Crystal & Space group & Case & Theory & Remark & Result & observed \\
\hline
BiCa$_2$O$_6$Ta & P4/mmm, No. 123 & - & PBE & - & density of states within about 0.2 eV of the Fermi energy 0.099 states/eV per atom & - \\
CSiTaTi & R3m, No. 160 & - & r2SCAN & - & formation enthalpy -0.6 eV atom⁻¹ & - \\
As4P3Br3 & - & sheet, +2.4% uniaxial strain along a shortest lattice vector, other dimensions held & PBE & - & energy difference ΔE with respect to the unstrained lattice 3.299 meV atom⁻¹; uniaxial stress as force per unit width (positive for tension) 0.999 N/m & - \\
Mn$_4$N & Pm-3m, No. 221 & - & PW91 & doubtful & N(E$_F$) 1.152 states/eV per atom; spin polarization P close to the Fermi level 61.41 %; highest spin moment of any atom 3.110 μB & ordered moment = 3.85 μB (ε, for Mn, 77 K, corner site Mn I (0,0,0), neutron diffraction) \\
I$_6$Pb$_2$Sn & P3m1, No. 156 & +4.5% equibiaxial strain in (0001), other strain components zero & LDA & - & calculated direct band gap 1.917 eV & - \\
CrWVO6 & P-421m & +2.4% biaxial strain in the (001) plane, other dimensions held & PBEsol & - & calculated band gap 0.0 eV & - \\
Ge$_3$MgO$_4$ & P4mm, No. 99 & - & rev-vdW-DF2 & - & electron effective mass 0.45 mₑ & - \\
La2Co2I & P-6m2 & - & PET-OMat-S (machine-learned potential) & - & cell volume per atom 26 Å³/atom & - \\
Bi$_5$SbSeTe$_8$ & - & ultrathin sheet, in-plane strain: -2%, biaxial & r2SCAN & - & electron effective mass 0.13 mₑ & - \\
wurtzite CdSe & - & +3% [0001] uniaxial strain & PBE+D3 & - & calculated direct band gap 0.512 eV & unstrained CdSe (P63mc): band gap = 1.8 eV (295 K) \\
ScAl5N6 & P3m1 & - & PBEsol & doubtful & hole effective mass (harmonic mean over directions) 0.977 mₑ & - \\
SrBaHf2O6 & P4/mmm & - & HSE06@PBE & - & calculated band gap 5.5 eV & - \\
FeNi & R-3m, No. 166 & +1.5% equibiaxial strain in (0001), other strain components zero & PBE & - & density of states within about 0.2 eV of the Fermi energy 0.983 states/eV per atom; mean magnitude of the group velocity on the Fermi surface 3.284 10⁵ m/s; spin polarization P close to the Fermi level -65.98 %; highest spin moment of any atom 2.621 μB; ⟨σ$_∥$⟩ (tension positive) 5.791 GPa & unstrained Fe0.5Ni0.5 (alloy, Fm-3m): ordered moment = 2.54 μB (single crystal, for Fe, 300 K, disordered, neutron scattering) \\
Sr3HfTiO7 & I4mm & -1.2% uniaxial strain along [100] & PBEsol & - & calculated direct band gap 2.113 eV & - \\
L10 PtCo & P4/mmm & - & PBEsol & not the ground state; doubtful: the run may have ended in a false, metastable or unconverged electronic or spin state & density ρ 16.39 g/cm3; mean nearest-neighbour distance 2.617 angstrom; a 2.659 angstrom; c 3.640 angstrom; average distance from the Co site to its 12 nearest neighbors 2.631 angstrom & a = 2.691, c = 3.684 Å (diffraction); PtCo (phase not stated): density = 15.7 g/cm³ (X-ray density) \\
BiInSe$_2$Te & R3m, No. 160 & - & GW (G0W0 from PBE) & - & calculated band gap 0.6 eV & - \\
CFe$_4$ & Pm-3m, No. 221 & spin-polarized, FM & PBE & - & cell volume per atom 11 Å³/atom & - \\
AlLa$_2$O$_6$Sc & I4/m, No. 87 & +2% [100] uniaxial strain & PBEsol & - & hole effective mass (harmonic mean over directions) 1.032 mₑ; energy difference ΔE with respect to the unstrained lattice 3.286 meV atom⁻¹; uniaxial stress (tension positive) 4.613 GPa & - \\
CuOSSr & Pmmm, No. 47 & - & revPBE & - & formation enthalpy -1.2 eV atom⁻¹ & - \\
VTiSi2 & Cmmm & on the lattice of HfTiSi2 & PBE & - & density of states within about 0.2 eV of the Fermi energy 0.868 states/eV per atom & - \\
MgS$_3$Zn$_2$ & Cm, No. 8 & ordered Imm2 structure & LDA & - & a 6.621 angstrom; b-axis length 11.46 angstrom; c 3.809 angstrom; density ρ 3.527 g/cm3; mean nearest-neighbour distance 2.317 angstrom & - \\
scheelite GeO$_4$Zr & - & +0.75% [001] uniaxial strain & GLLB-SC & - & electron effective mass 0.86 mₑ & - \\
HfO$_6$Pb$_2$Zr & P4mm, No. 99 & - & MACE-MPA-0 (machine-learned potential) & - & formation enthalpy -2.7 eV atom⁻¹ & - \\
Mo$_2$SSe$_3$Te$_4$W$_2$ & - & ultrathin sheet, in-plane strain: +0.5%, biaxial & PBE & doubtful & E$_{vac}$ − E$_{CBM}$ 4.3 eV & - \\
CdS & P6$_3$mc, No. 186 & at the lattice parameters of CdSe & PBE & - & compression modulus 27 GPa & unstrained CdS (P63mc): bulk modulus = 62 GPa \\
Co$_6$MoW & P-6m2, No. 187 & -2% [0001] uniaxial strain & PET-OMat-S (machine-learned potential) & - & energy difference ΔE with respect to the unstrained lattice 6.049 meV atom⁻¹; uniaxial stress (tension positive) -8.536 GPa & - \\
HfO$_6$Sr$_2$Zr & Pmm2, No. 25 & at a pressure of 12 GPa & PBEsol & - & electron effective mass 0.53 mₑ & - \\
O$_6$Pb$_2$TaZr & P4/mmm, No. 123 & - & SevenNet-0 (machine-learned potential) & - & cell volume per atom 14 Å³/atom & - \\
Fe$_2$LaP$_2$ & I4/mmm, No. 139 & - & PBE & - & density ρ 6.473 g/cm3; mean nearest-neighbour distance 2.401 angstrom; a 3.828 angstrom; c 10.95 angstrom; average distance from the P site to its 4 nearest neighbors 2.211 angstrom & a = 3.838, c = 11.006 Å (295 K) \\
Pt$_3$Te$_2$ & - & ultrathin sheet & PBE & - & a 3.589 angstrom; mean nearest-neighbour distance 2.658 angstrom; thickness between the outermost atoms 5.181 angstrom; minimum first-shell distance around Te 2.590 angstrom; d$_{max}$ from Te to its first coordination shell 2.760 angstrom & - \\
alpha-Ga & - & - & SevenNet-0 (machine-learned potential) & doubtful: it relaxed to a cell whose proportions differ from the given one's by over 8%; without LO-TO splitting & highest Γ-point phonon frequency 183 cm⁻¹ & highest zone-centre phonon = 246 cm⁻¹ (Raman scattering) \\
NaPb & R-3m, No. 166 & - & r2SCAN & - & cell volume per atom 29 Å³/atom & NaPb (I41/acd): volume = 31.04 Å³/atom (diffraction) \\